First-principles data

compound, symmetry, case, theory, remark, result, observed
Pt3CoTi4Si4, Pm, "neutral point defect Ti_Pt (site 3 of 3), 24-atom supercell, referenced to the pure elements", DFT (r2SCAN), -, defect formation energy 1.48 eV, -
RhIrBaP2 (1 0 0), I-4m2, d_slab = 7.8 Å, HISS, -, density of states within about 0.2 eV of the Fermi energy 0.234 states/eV per atom, -
Nb2As3, C2/m, -, DFT-PBEsol, -, formation energy from the elements -0.48 eV atom⁻¹, -
LuLaCs2S4, P-3m1, "point defect Hf_La, 1 out of 4", MVS, doubtful, net μ_spin per cell 0.353 μB; largest on-site spin moment 0.067 μB, -
MoSi2-type PdTi2 (1 0 1), -, d_slab = 11.8 Å, DFT (r2SCAN), -, mean nearest-neighbour distance 2.677 Å; slab thickness d between the centres of the outermost atoms 10.56 Å; minimum distance between any two atoms 2.653 Å, -
ordered HfS1.5Se0.5, Pm, "free-standing 2D crystal, 3 monolayers", HSE06+D3, -, computed bandgap 1.58 eV, -
SrHgSn, P63mc, "(11-20) surface, 4.9 Å film", HSE03, -, computed bandgap 0.28 eV, -
SnHg2Sr3Ge, C2/c, -, DFT-PBEsol, -, average bond length from Sn to its 2 closest atoms 2.878 Å; average bond length from Ge to its 2 closest atoms 2.720 Å, -
Chevrel-phase Mo6NaSe8, -, "point defect S_Se (next to 4 Mo), 1 out of 16", hybrid DFT (HSE06), doubtful: it includes the strain energy of another functional's geometry, substitution energy -0.26 eV, -
In2CuAgS4 (1 0 0), I-42m, d_slab = 14.1 Å, DFT-PBEsol, -, surface energy σ 0.95 J/m2, -
Zn5MgS2Se4, Cm, "neutral point defect Mg_Zn (site 5 of 5), 24-atom supercell, referenced to the pure elements", DFT (r2SCAN), -, defect formation energy -1.14 eV, -
Ni3Co8Rh5, P3m1, "point defect Fe_Co (site 4 of 8), doped with 12.5% iron", PBEsol+DMFT, -, largest long-lived d-shell local moment in the paramagnetic state 2.135 μB; largest instantaneous d-shell moment m_inst 2.568 μB, -
HgCd2S3 (11-20), P3m1, d_slab = 6.2 Å, PBEsol+D3(BJ), -, electron affinity χ 3.92 eV, -
ReSTe, I-4m2, "point defect Ni_Re, 1 out of 8", DFT (LDA), -, computed E_LUMO − E_HOMO 0.000 eV, -
AlCr3Nb2, R-3m, "neutral point defect Nb_Cr, 24-atom supercell, referenced to the pure elements", DFT (LDA), doubtful: it includes the strain energy of another functional's geometry, defect formation energy 0.25 eV, -
K2TeBr4I2, C2/m, "neutral K vacancy, 36-atom cell", DFT (r2SCAN), -, average nearest-neighbor outward relaxation at the defect site 0.086 Å; max. displacement of host atoms 0.241 Å, -
Fe3O4, I4_1/amd, "point defect Ru_Fe (6-fold site), 1 out of 12", DFT (r2SCAN), -, density of states within about 0.4 eV of the Fermi energy 0.461 states/eV per atom; near-EF spin polarization -97.94 %; net μ_spin per cell 52 μB; largest on-site spin moment 3.955 μB, -
Pb2MgS2Se, P3m1, "point defect Sb_Se, 1 out of 4", MACE-MPA-0 (machine-learned potential), -, substitution energy 2.01 eV, -
BiLa6Sb3Te2, P-1, "neutral point defect V_La (next to 3 Sb and 3 Te), 36-atom supercell, referenced to the pure elements", r2SCAN+SOC, doubtful: it includes the strain energy of another functional's geometry, defect formation energy 3.04 eV, -
Sc6Ru5Co, Immm, -, vdW-DF-cx, -, density of states within about 0.4 eV of the Fermi energy 0.939 states/eV per atom, -
AgAlTeSe, I212121, -, hybrid DFT (HSE06), -, formation energy referenced to the I-42d phases of AgAlTe2 and AgAlSe2 14.69 meV/atom, -
CuCNS, P6_3mc, -, hybrid DFT (HSE06), -, computed largest energy gap near the Fermi level 3.215 eV; computed E_LUMO − E_HOMO 3.215 eV, band gap 3.6 eV
ordered Sn0.4Ge0.2Si0.4, P1, "neutral point defect Sn_Ge (next to 2 Si and 2 Sn), 30-atom supercell", hybrid DFT (HSE06), -, computed largest energy gap near the Fermi level 0.847 eV; computed E_LUMO − E_HOMO 0.847 eV, -
ScZrIrAg, F-43m, -, DFT-PBEsol, -, atomic volume 18.0 Å3/atom, -